Calculated properties

With SevenNet-0 (machine-learned potential), we obtain for SbNbSe$_{4}$ in Cmmm, No. 65 (remark: without LO-TO splitting) a top zone-centre optical mode of 219 cm^-1.
Calculations on a freestanding sheet of VAsBr with HSEsol yield a calculated band gap of 0.00 eV.
Calculations on ordered In$_{0.5}$Al$_{0.5}$Sb in P3m1, No. 156 ([11-20]–[0001] shear strain: +5.4%) with DFT (PBEsol) yield a strain energy of 5.531 meV/atom and a shear stress τ of 1.025 GPa.
Experiment gives unstrained LaAlO3 (R-3c) a volume of 11.05 Å³/atom (diffraction). With r2SCAN meta-GGA, we obtain for rhombohedral perovskite lanthanum aluminum oxide (+2.25% [11-20] uniaxial strain) an average volume per atom of 11.0 Å^3/atom.
Calculations on BiCuSeO in P4/nmm, No. 129 (at p = 8 GPa) with DFT (PBE) yield a lowest optical phonon frequency at Γ (imaginary shown as negative) of 66.31 cm^-1.
Calculations on Ta$_{3}$Pt$_{3}$Ge$_{2}$Si in P-6, No. 174 with DFT (PBEsol) yield a DOS at E$_{F}$ of 0.621 states/eV per atom.
As measured, Pt3Sn (Pm-3m) has a volume of 16.00 Å³/atom (diffraction). Calculations on L12 Pt3Sn in Pm-3m with SCAN yield an average volume per atom of 15.8 Å^3/atom.
With RPBE, we obtain for ordered Ta$_{0.5}$Nb$_{0.5}$N in Imm2, No. 44 (remark: doubtful: it includes the strain energy of another functional's geometry) an E$_{f}$ of -0.92 eV per atom.